Calculated properties

Bi2Ca2SrBaO (I4mm), in the BaSrCa2Sb2O lattice / SCAN / CBM effective mass: 0.16 mₑ
BaGd2Se3 (C2/m) / DFT (r2SCAN) / average volume per atom: 27.9 Å3/atom
AlBAs2 (R3m) / BEEF-vdW / formation energy per atom: -0.03 eV atom⁻¹
barium zirconium oxide (BaZrO3) (I4/mcm), [100], [001] shear strain component = +2.25% / DFT (PBEsol) (remark: doubtful) / hole conductivity effective mass (directional harmonic mean): 4.152 mₑ
Sc5RuAu4 (P4/mmm) / DFT-LDA / density of states within about 0.2 eV of the Fermi energy: 0.715 states/eV per atom
GeIn2S4 (C2/m) / DFT (r2SCAN) / computed Eg (direct): 1.341 eV
chalcopyrite CuBSe2, +1% biaxial strain parallel to (100) / DFT-LDA / median of the energy distribution of optical transitions: 4.511 eV / elastic strain energy: 1.483 meV/atom / average in-plane stress (tensile positive): 1.528 GPa
rhombohedral perovskite AlLaO3 / LAK / computed Eg (direct): 4.587 eV [observed: band gap 5.6 eV (single crystal, optical measurement)]
Zn4Cd3SSe6 (Cm) / PET-OMat-S (machine-learned potential) (remark: without LO-TO splitting) / highest phonon wavenumber at q = 0 (without LO–TO splitting): 266 1/cm
LuGeNO2 (Imma) / SevenNet-l3i5+D3(BJ) (machine-learned potential) / formation energy per atom: -1.90 eV atom⁻¹
InGeBi (Cm) / DFT (r2SCAN) / lowest optical-branch frequency at the BZ center (negative for an imaginary mode): 25.46 1/cm
LaBi (P4/mmm), on the lattice of LaSb / hybrid DFT (HSE06) (remark: doubtful) / ⟨vF⟩: 2.718 10⁵ m/s
calcium aluminum zirconium oxide (CaAl2ZrO6) (R32) / hybrid DFT (HSE06) / computed Eg (direct): 5.341 eV / hole conductivity effective mass (directional harmonic mean): 0.960 mₑ
Ba4SiCl4 (C2/m) / DFT-LDA (remark: doubtful: it includes the strain energy of another functional's geometry) / formation energy per atom: -2.07 eV atom⁻¹
lead tin titanium oxide (Pb2SnTiO6) (Fm-3m), +2.25% biaxial strain parallel to (001) / DFT (PBEsol) / CBM effective mass: 0.26 mₑ
NbW4PtAl2 intermetallic (Pm) / DFT (PBEsol) / average volume per atom: 15.5 Å3/atom
Hf6NiAs2 (P-62m) / hybrid DFT (HSE06) / formation energy per atom: -0.74 eV atom⁻¹
stannite-type ZnCu2GeS4, uniaxially strained by +2% along [001] / hybrid DFT (HSE06) / computed Eg (direct): 1.793 eV / median of the energy distribution of optical transitions: 6.887 eV / elastic strain energy: 1.412 meV/atom / stress along the uniaxial loading direction (positive for tension): 1.134 GPa [observed: unstrained ZnCu2GeS4 (stannite, I-42m): band gap 2.25 eV (300 K, direct)]
zirconium titanium selenide (Zr3TiSe8) (P-43m) / DFT (r2SCAN) / formation energy per atom: -1.22 eV atom⁻¹
alpha-SnO (P4/nmm), uniaxially strained by -1.2% along [110] / rVV10 / average volume per atom: 18.6 Å3/atom [observed: unstrained SnO (P4/nmm): volume 18.13 Å³/atom (296 K, diffraction)]
CdI2-type FeBr2 (P-3m1), ferromagnetic alignment / v2-sregTM / computed bandgap: 0.00 eV
strontium cadmium arsenide (SrCd2As2) (P-3m1), uniaxially strained by +1.6% along [0001] / DFT-LDA / average volume per atom: 24.4 Å3/atom
Mn3Ag2 (I4/mmm) / optB86b-vdW (remark: doubtful) / average volume per atom: 14.0 Å3/atom
L10 FeNi (P4/mmm) / DFT (r2SCAN) / density of states within about 0.2 eV of the Fermi energy: 0.605 states/eV per atom / ⟨vF⟩: 5.214 10⁵ m/s / spin polarisation in the vicinity of the Fermi level: -55.54 % / maximum atom-resolved spin moment: 2.951 μ_B [observed: FeNi (alloy, Fm-3m): ordered moment 2.6 μB (for Fe, neutron diffuse scattering)]
anatase TiO2 / RPA@r²SCAN / formation energy per atom: -3.19 eV atom⁻¹ [observed: formation enthalpy -939.7 kJ/mol (anatase, 298 K)]
C6H14N4O4Te2 (P-1) / RS-DDH / computed bandgap: 3.88 eV
Nb6MnAl intermetallic (Pm-3) / hybrid DFT (HSE06) / density of states within about 0.2 eV of the Fermi energy: 0.413 states/eV per atom / GH: 55.44 GPa / Young's modulus (Voigt–Reuss–Hill average): 151.8 GPa / C11: 368.4 GPa / C12: 106.0 GPa / C44: 28.40 GPa
TaHfW2 intermetallic (Fm-3m) / PET-MAD-S 1.6 (machine-learned potential) / formation energy per atom: 0.04 eV atom⁻¹
potassium manganese vanadium fluoride (KMnVF6) (P312), -2% biaxial strain parallel to (0001) / DFT (r2SCAN) / maximum atom-resolved spin moment: 4.601 μ_B / elastic strain energy: 3.923 meV/atom / average in-plane stress (tensile positive): -1.758 GPa
C2H4N4 (P21/c), under 1 GPa / r²SCAN+D3(BJ) / lowest optical-branch frequency at the BZ center (negative for an imaginary mode): 39.61 1/cm
LaSH (P-6m2) / DFT-LDA / hole conductivity effective mass (directional harmonic mean): 0.397 mₑ / GH: 56.88 GPa / Young's modulus (Voigt–Reuss–Hill average): 141.5 GPa / C11: 179.2 GPa / C12: 66.07 GPa
Mg2ScSbN4 (Pmn21) / SevenNet-l3i5+D3(BJ) (machine-learned potential) / formation energy per atom: -0.86 eV atom⁻¹